First-principles data

K2CaPbI6 (space group Fm-3m) / DFT (r2SCAN) / volume 49 Å³ per atom
MnCo5Tl6 (space group Cmmm), +1% biaxial strain in the (001) plane / MACE-MPA-0 (machine-learned potential) / volume 17 Å³ per atom
Mn2PtPdNi2 (space group P4/mmm) / DFT (r2SCAN) / volume 13 Å³ per atom
LuPt2Al2 (space group P4/nmm), +2% uniaxial strain along [110] / PET-OMat-S (machine-learned potential) / volume 18 Å³ per atom
Ti3InO (space group Cmcm) / DFT-PBEsol / volume 15 Å³ per atom
Co2Cu4Al (space group C2/m), -1% biaxial strain in the (001) plane / EAM (force field) (remark: doubtful: it relaxed to a cell whose proportions differ from the given one's by over 8%) / volume 12 Å³ per atom
WCo2Al (space group Fm-3m) / DFT (LDA) / volume 12 Å³ per atom
ZrNbV4 (space group Cm) / hybrid DFT (HSE06) / volume 16 Å³ per atom
Zn7S3Se4 (space group Imm2), +0.5% biaxial strain in the (001) plane / DFT-PBEsol / volume 21 Å³ per atom
GaB4P5 (space group R3m), -1.5% biaxial strain in the (0001) plane / PET-OMat-S (machine-learned potential) / volume 13 Å³ per atom
AgRu2Al3In (space group Amm2), +1.2% biaxial strain in the (001) plane / DFT-PBEsol / volume 15 Å³ per atom
Rb2SbSeCl5 (space group I4mm) / PET-MAD-S 1.6 (machine-learned potential) / volume 30 Å³ per atom
C7H9NO2S (space group P1) / r2SCAN+D3(BJ) / volume 9 Å³ per atom [experiment: volume 10.14 Å³/atom (295 K, diffraction)]
Fe3Ni (space group P2/m) / DFT-PBEsol / volume 11 Å³ per atom
GeTiO3 (space group P4mm), at 12 GPa / DFT-PBEsol / volume 11 Å³ per atom
CdBiSeS (space group R3m) / PET-OMat-S (machine-learned potential) / volume 26 Å³ per atom
Cs2CuAuCl2Br4 (space group I4/mmm), -1% uniaxial strain along [100] / hybrid DFT (HSE06) / volume 33 Å³ per atom
Ir4AgCu (space group Amm2) / MACE-MPA-0 (machine-learned potential) / volume 15 Å³ per atom
SrCu2SiS4 (space group P-42c), at 3 GPa / DFT-PBEsol / volume 20 Å³ per atom
HfNbZrS6 (space group R3) / r2SCAN+rVV10 / volume 21 Å³ per atom
Sn5S2Se2Te (space group R3m), at 0.5 GPa / DFT (r2SCAN) / volume 27 Å³ per atom
Al3NbO7 (space group Pnma) / DFT (r2SCAN) / volume 13 Å³ per atom
GeSi2 (space group P6_222) / PET-OMAD-S (machine-learned potential) / volume 16 Å³ per atom
Co2PtAl4 (space group Imm2) / DFT (r2SCAN) / volume 13 Å³ per atom
Ca2PdAu3In2 (space group P3m1) / hybrid DFT (HSE06) / volume 22 Å³ per atom
BAl2P2As (space group P3m1) / WC / volume 18 Å³ per atom
Ba2CuAgSb2 (space group P-6m2), -2% uniaxial strain along [11-20] / N12 / volume 29 Å³ per atom
NbOBrI2 (space group C2/m), +0.5% biaxial strain in the (010) plane / MACE-MPA-0+D3(BJ) (machine-learned potential) / volume 30 Å³ per atom
Zn4Hg3Se3Te4 (space group R3m) / DFT-PBEsol / volume 28 Å³ per atom
Sr2Pd2Ag (space group P4/mbm) / PET-OMAD-S (machine-learned potential) / volume 24 Å³ per atom
CoAu5 (space group Cmmm) / N12 (remark: not the ground state) / volume 16 Å³ per atom
GeBrF3 (space group Cmc2_1), at 3 GPa / PET-MAD-S 1.6+D3(BJ) (machine-learned potential) / volume 17 Å³ per atom